Computed values

ScYO3 [R3c], -0.75% uniaxial strain along [0001] by PET-MAD-S 1.6 (machine-learned potential) -> average volume per atom 12.8 Å³ per atom
wurtzite aluminum antimonide [P6₃mc], Cmc21 symmetry before relaxation by DFT-PBE -> average volume per atom 30.1 Å³ per atom [expt.: AlSb (F-43m): volume 28.86 Å³/atom (diffraction)]
SiGe [P-6m2], -1.5% biaxial strain in the (10-10) plane by GFN1-xTB (tight binding) -> average volume per atom 22.7 Å³ per atom
TaVCSn [Pmm2], 10 GPa by DFT-PBE -> average volume per atom 16.2 Å³ per atom